* orthorhombic NiPt5 (Cmmm, #65), (001) facet, 3 Pt termination above NiPt2: r²SCAN electron work function 5.6 eV
* Bi2O(SO4)2 (P-1), (001) surface, ending in O over O and O: r²SCAN γ_surf 0.4 J m-2
* TbSb (Fm-3m), (100) surface, ending in TbSb over TbSb: r2SCAN+rVV10 γ_surf 0.8 J m-2
* Ca2NbN3 (C2/c), neutral Ca vacancy, Ca-rich: r²SCAN unrelaxed defect formation energy 6.84 eV
* cubic boron arsenide, Be-for-B substitution adjacent to a Be-for-B substitution: HSE06 pairing energy (isolated defects minus complex) for (Be_B-Be_B)× from Be_B′ + Be_B′ + 2 h⁺ 0.15 eV, pairing energy (isolated defects minus complex) for (Be_B-Be_B)′ from Be_B′ + Be_B′ + h⁺ 0.01 eV, pairing energy (isolated defects minus complex) for (Be_B-Be_B)′′ from Be_B′ + Be_B′ -0.44 eV
* chalcopyrite Ga0.5Al0.5P, P vacancy: r2SCAN with HSE06 band edges (remark: further charges may be stable) ZPL for capture of a valence-band hole (initial charge state -1) 1.45 eV, structural relaxation energy after a defect of charge -1 captures a hole 0.53 eV, average phonon energy for hole capture in charge state -1 22 meV, lower-bound estimate of the Huang–Rhys parameter S for hole trapping in charge state -1 23.7, classical hole capture barrier from the configuration coordinate diagram (initial charge -1) 0.40 eV, free-to-bound emission peak (radiative hole capture, initial q = -1) 0.92 eV
* D0a Cu3Al, neutral Cu vacancy, site 2a at 0.25 0.25 0.17, Cu-rich: r²SCAN unrelaxed defect formation energy 1.14 eV, ΔM_tot 0.0 Bohr magnetons
* orthorhombic barium manganese fluoride (Cmc21, #36): r2SCAN+U volume 16 Å3/atom; vs experimental value: volume = 15.93 Å³/atom (255 K, diffraction)